DFT (r2SCAN) gives Zn6SSeTe4 (space group Cm) a m_h* (harmonic average over directions) of 0.305 mₑ.

HSE06+D3 predicts that CSe₂ (carbon diselenide) (space group P4₂/mnm, no. 136) (at 1 GPa) (remark: doubtful) has a m_h* (harmonic average over directions) of 0.731 mₑ.

r2SCAN+D4 predicts that BeO₂ (beryllium peroxide) (space group Pa-3, no. 205) (remark: doubtful) has a m_h* (harmonic average over directions) of 1.083 mₑ.

optB86b-vdW predicts that C₂H₈ClN₅O (space group P-1, no. 2) (-3% uniaxial strain along [001]) has a m_h* (harmonic average over directions) of 4.055 mₑ.

rVV10 gives C₆H₁₈N₈O₆S₂ (space group P-1, no. 2) (-3.6% biaxial strain in the (001) plane, other dimensions held) (remark: doubtful) a m_h* (harmonic average over directions) of 6.229 mₑ.

DFT (PBEsol) gives RuMn₂C₆As₆ (space group P-31m, no. 162) (remark: not the ground state; doubtful: the gap is so narrow that the bands may be inverted) a m_h* (harmonic average over directions) of 1.306 mₑ.

PBEsol+D3 gives K3NaAu2Sb2 (space group Pm) a m_h* (harmonic average over directions) of 0.893 mₑ.

SCAN gives Al₃BN₄ (space group Imm2, no. 44) (remark: doubtful) a m_h* (harmonic average over directions) of 1.005 mₑ.

r2SCAN+D3(BJ)+SOC gives pyrite platinum pernitride (-0.8% biaxial strain in the (001) plane) (remark: doubtful) a m_h* (harmonic average over directions) of 0.316 mₑ.

r2SCAN+rVV10 gives C₃H₆MoN₂O₆ (space group P2₁/m, no. 11) (at 4.5 GPa) (remark: doubtful) a m_h* (harmonic average over directions) of 2.594 mₑ.

rVV10 predicts that C₆H₈Cl₂N₂Pd (space group P2/c, no. 13) (+2% biaxial strain in the (010) plane) (remark: doubtful) has a m_h* (harmonic average over directions) of 1.223 mₑ.

r2SCAN+D3(BJ) predicts that C₇H₇NO₃Te (space group P-1, no. 2) (remark: doubtful) has a m_h* (harmonic average over directions) of 1.917 mₑ.

As measured, CuGaTe2 (I-42d) has a hole mass of 0.65 m_e (powder, doped, 300 K, density-of-states mass from measured Seebeck and Hall data). DFT (r2SCAN) gives chalcopyrite copper gallium telluride (+1.5% uniaxial strain along [100]) a m_h* (harmonic average over directions) of 0.164 mₑ, a strain energy per atom of 0.958 meV/atom and a uniaxial stress σ (positive in tension) of 0.758 GPa.

BEEF-vdW predicts that BiCuRb₂Cs₃Sb (space group R3m, no. 160) (at 2 GPa) has a m_h* (harmonic average over directions) of 1.057 mₑ.

DFT (r2SCAN) predicts that ordered Hf₀.₇₅Zr₀.₂₅O₂ (space group P-4m2, no. 115) (-3% biaxial strain in the (001) plane, other dimensions held) has a m_h* (harmonic average over directions) of 1.099 mₑ and an average in-plane stress (σ_xx + σ_yy)/2 (tensile > 0) of -22.09 GPa.

DFT (PBEsol) predicts that Be₄Mg₂Se₃Te₃ (space group P3m1, no. 156) has a m_h* (harmonic average over directions) of 0.438 mₑ, a shear modulus (VRH average) of 25.68 GPa, an E_Hill of 66.78 GPa, a C11 of 94.49 GPa and a C12 of 33.90 GPa.

DFT (r2SCAN) gives BeZn2Se2Te (space group P3m1) (+2.25% biaxial strain in the (10-10) plane, other dimensions held) a m_h* (harmonic average over directions) of 0.333 mₑ, a strain energy per atom of 10.16 meV/atom and an average in-plane stress (σ_xx + σ_yy)/2 (tensile > 0) of 3.104 GPa.

DFT (r2SCAN) predicts that ZrHfSi₂O₈ (space group Pm, no. 6) (remark: doubtful) has a m_h* (harmonic average over directions) of 3.161 mₑ.

DFT (r2SCAN) predicts that Al₂CaTe₄ (space group I422, no. 97) (+3% biaxial strain in the (110) plane, other dimensions held) has a m_h* (harmonic average over directions) of 0.552 mₑ, a strain energy per atom of 13.26 meV/atom and an average in-plane stress (σ_xx + σ_yy)/2 (tensile > 0) of 2.082 GPa.

optPBE-vdW gives HfGeO₄ (hafnium germanate) (space group Cm, no. 8) (remark: doubtful) a m_h* (harmonic average over directions) of 7.287 mₑ.

DFT (PBEsol) gives BaFCl (space group P4/nmm, no. 129) a m_h* (harmonic average over directions) of 1.480 mₑ.

EV93 predicts that Na₂H₄InO₄Cl (space group P4/nmm, no. 129) (remark: doubtful) has a m_h* (harmonic average over directions) of 6.267 mₑ.

DFT (r2SCAN) gives Cd3GeS3Te (space group Amm2) a m_h* (harmonic average over directions) of 0.662 mₑ and a median of the optical transition energies of 4.473 eV.

DFT (PBEsol) gives monoclinic strontium aluminate (-1.5% biaxial strain in the (100) plane) (remark: doubtful) a m_h* (harmonic average over directions) of 6.753 mₑ.

WC gives PbAgTeF (space group P4/nmm) (remark: doubtful) a m_h* (harmonic average over directions) of 0.585 mₑ.

optB88-vdW gives Ti₄Pb₂O₉F₂ (space group C2/m, no. 12) (+2% biaxial strain in the (010) plane) (remark: doubtful) a m_h* (harmonic average over directions) of 3.437 mₑ.

DFT (LDA) gives RbNiO6I (space group P312) (at 1.5 GPa) a m_h* (harmonic average over directions) of 3.697 mₑ.

SCAN gives LiAlSe₂ (lithium aluminum selenide) (space group Aem2, no. 39) (remark: doubtful) a m_h* (harmonic average over directions) of 1.091 mₑ.

When unstrained SnSe (orthorhombic, Pnma) is measured, the hole mass is 0.15 m_e (density-of-states). vdW-DF-C09 predicts that SnSe (tin selenide) (space group P2₁/m, no. 11) (-2% uniaxial strain along [100]) has a m_h* (harmonic average over directions) of 0.108 mₑ.

N12 gives chalcopyrite ZnSiAs2 (space group I-42d) (+3.6% uniaxial strain along [001], other dimensions held) a m_h* (harmonic average over directions) of 0.152 mₑ.

revTPSS predicts that Ca₂Sr₂NaB₃N₆ (space group Fmmm, no. 69) has a m_h* (harmonic average over directions) of 0.771 mₑ.

HISS gives KMnCl3 (space group Pm-3m) (-3% biaxial strain in the (111) plane) (remark: doubtful) a m_h* (harmonic average over directions) of 0.954 mₑ.